DFT results

Task: estimate the PET-OMat-S (machine-learned potential) result for cubic Sc<sub>2</sub>PdAu (Fm-3m, #225).
Answer: average volume per atom 19.0 Å³ per atom

Q: What does MACE-MPA-0 (machine-learned potential) give for monoclinic HgZnSeS (Cc, #9) (-1.2% [010] uniaxial strain)?
A: The average volume per atom is 25.0 Å³ per atom.

Task: estimate the PBEsol result for AuCu4 (I4/m).
Answer: average volume per atom 12.5 Å³ per atom

Task: estimate the r2SCAN result for tetragonal LiAlO<sub>2</sub> (I-42d, #122).
Answer: average volume per atom 10.1 Å³ per atom
Measurements on LiAlO2 (P41212) find a volume of 10.52 Å³/atom (diffraction).

Task: estimate the HSE06 result for hexagonal Mg<sub>3</sub>Zr (P-6m2, #187).
Answer: average volume per atom 22.4 Å³ per atom

Task: estimate the HSEsol result for V3Cu (Cmmm) (at 10 GPa).
Answer: average volume per atom 11.8 Å³ per atom

Q: What does HSE06 give for YCuSi (Cmcm)?
A: The average volume per atom is 18.7 Å³ per atom.
Measurements on YCuSi (P63/mmc) find a volume of 18.49 Å³/atom (diffraction).

Q: What does r2SCAN give for trigonal CdZn<sub>2</sub>S<sub>3</sub> (P3m1, #156) (external pressure of 1.5 GPa)?
A: The average volume per atom is 21.0 Å³ per atom.